First-principles data

Q: What does PBEsol+DMFT give for Cr (Im-3m)?
A: The calculated band gap is 0.00 eV.
Experiment gives it a band gap of 0 eV (a metal, no gap).

Q: What does DFT-PBEsol give for tetragonal HfVRuNi (P4mm)?
A: The calculated band gap is 0.00 eV.

Q: What does HSE06+D3(BJ) give for a free-standing 2D crystal of Ni₂SnTe₂ (double layer, interlayer rotation 180°, Te–Te eclipsed across the interface)?
A: The calculated band gap is 0.00 eV.

Q: What does hybrid DFT (HSE06) give for hexagonal Cr₃Ge (P6₃/mmc)?
A: The calculated band gap is 0.00 eV.
As measured, Cr3Ge (A15, Pm-3n) has a band gap of 0 eV (a metal, no gap).

Q: What does hybrid DFT (HSE06) give for tetragonal SnSe₂ (I4̄2d)?
A: The calculated band gap is 2.35 eV.
Experiment gives SnSe2 (P-3m1) a band gap of 1.0 eV (n-type).

Task: estimate the DFT-PBEsol result for orthorhombic HfTi₂AlN (Cmcm).
Answer: calculated band gap 0.00 eV

Q: What does PBEsol+DMFT give for V2SiGeO4 (R-3m) (1 + 1 superlattice)?
A: The calculated band gap is 0.00 eV.

Q: What does DFT-PBEsol give for h-TiAl₂?
A: The calculated band gap is 0.00 eV.

Q: What does hybrid DFT (HSE06) give for rhombohedral Er₂SbSe (R3̄m)?
A: The calculated band gap is 0.00 eV.

Q: What does r²SCAN+rVV10 give for A15 Mo3Ge (Pm-3n)?
A: The calculated band gap is 0.00 eV.
Measurements on Mo3Ge (Pm-3n) find a band gap of 0 eV (A15, a metal, no gap).

Q: What does HSE06+D3 give for a free-standing 2D crystal of ZrSeHI (bilayer, 0° twist, Se atop H)?
A: The calculated band gap is 0.90 eV.

Task: estimate the DFT-PBEsol result for tetragonal CaLiGa₃ (I4̄m2).
Answer: calculated band gap 0.00 eV